Calculated properties

## cubic MgNbOsGa in F-43m, no. 216
PBEsol results
mean atomic volume: 15.2 A^3/atom

## monoclinic Al5P2Sb3 in C2, no. 5
PBEsol results
remark: doubtful
static k value: 12.7

## HfZrS4 in C2/m, -3% uniaxial strain along [010]
r²SCAN+D3(BJ) results
longest S bond length in the first coordination shell: 2.571 angstrom
average strain perpendicular to the loading direction: 0.598 %

## rhombohedral LaAgNiZn in R3m, no. 160
HSE06 results
density of states N(E) averaged over approximately EF ± 0.2 eV: 0.497 states/eV per atom
average electron speed at the Fermi level: 5.636 10⁵ m/s
GH: 23.46 GPa
VRH Young's modulus: 63.47 GPa
second-order elastic constant C11: 111.4 GPa
second-order elastic constant C12: 62.01 GPa

## rhombohedral Y2TeS in R3m, no. 160
PET-OMat-S (machine-learned potential) results
remark: without LO-TO splitting
top zone-centre optical mode: 293 cm^-1

## monoclinic Ti3WAl4 in C2/m, no. 12
PET-OMAD-S (machine-learned potential) results
frequency of the lowest Γ-point optical mode (negative values denote imaginary frequencies): 105.1 cm^-1

## tetragonal Rh5Au in P4/mmm, no. 123
r2SCAN results
mean atomic volume: 14.4 A^3/atom

## monoclinic YSc3In2N6 in P2/m, no. 10
PBEsol results
ΔHf: -1.23 eV atom⁻¹

## RuAl in R-3m
PET-OMAD-S (machine-learned potential) results
GH: 98.94 GPa
VRH Young's modulus: 255.6 GPa
second-order elastic constant C11: 299.8 GPa
second-order elastic constant C12: 157.2 GPa
second-order elastic constant C44: 123.2 GPa
Poisson's ratio (Voigt–Reuss–Hill average): 0.292
measured: RuAl (Pm-3m): shear modulus 106 GPa (polycrystal, experimental column of Table 8), Young's modulus 271 GPa (polycrystal, experimental column of Table 8), Poisson's ratio 0.28 (polycrystal, experimental column of Table 8)

## Mg2LuAg in F-43m
optPBE-vdW results
ΔHf: -0.13 eV atom⁻¹

## monoclinic Br2ICl in C2/m, no. 12
rVV10 results
remark: doubtful: it relaxed to a cell whose proportions differ from the given one's by over 8%
computed minimum vertical band gap: 0.953 eV

## monoclinic PbCd3Zn2Se6 in Cm, no. 8
HSE06 results
computed band gap: 1.94 eV